First-principles data

Compound; Space group; Method; Remark; Result; experiment
LiPtGa2; Fm-3m; RPBE; not checked against measurements; "λ_e-ph 0.479; electron–phonon transport coupling parameter 0.468; logarithmic average phonon frequency ω_log 10.5 meV"; -
rock-salt tin monoarsenide; Fm-3m, no. 225; RPBE; "not checked against measurements; the phonons aren't converged"; "λ_e-ph 0.614; electron–phonon transport coupling parameter 0.703; logarithmic average phonon frequency ω_log 11.9 meV"; electron–phonon coupling constant = 0.7 (NaCl-type (rock salt), by McMillan's formula, heat capacity with McMillan formula)
Pt2Al3; P-3m1, no. 164; r²SCAN; not checked against measurements; "λ_e-ph 0.173; λ_tr along the a axis 0.173; transport electron-phonon coupling strength λ_tr for current along c 0.161; logarithmic average phonon frequency ω_log 20.6 meV"; -
MnP-type nickel monosilicide; Pnma, no. 62; r²SCAN; not checked against measurements; "λ_e-ph 0.228; λ_tr along the a axis 0.284; λ_tr along the b axis 0.285; transport electron-phonon coupling strength λ_tr for current along c 0.223; logarithmic average phonon frequency ω_log 24.1 meV"; -
LiRhAl2; Fm-3m, no. 225; r2SCAN+SOC; not checked against measurements; "λ_e-ph 0.410; electron–phonon transport coupling parameter 0.429; logarithmic average phonon frequency ω_log 19.9 meV"; -
MgAlSi; Pnma, no. 62; r²SCAN; not checked against measurements; "λ_e-ph 0.371; λ_tr along the a axis 0.364; λ_tr along the b axis 0.365; transport electron-phonon coupling strength λ_tr for current along c 0.374; logarithmic average phonon frequency ω_log 22.2 meV"; -
half-Heusler MgPtSb; F-43m; PBEsol; not checked against measurements; "λ_e-ph 0.391; electron–phonon transport coupling parameter 0.388; logarithmic average phonon frequency ω_log 11.6 meV"; -
Cd3In; Pm-3m, no. 221; RPBE; "not checked against measurements; the lattice has imaginary phonons at 295 K in one or more functionals"; "λ_e-ph 0.942; electron–phonon transport coupling parameter 0.855; logarithmic average phonon frequency ω_log 4.88 meV"; -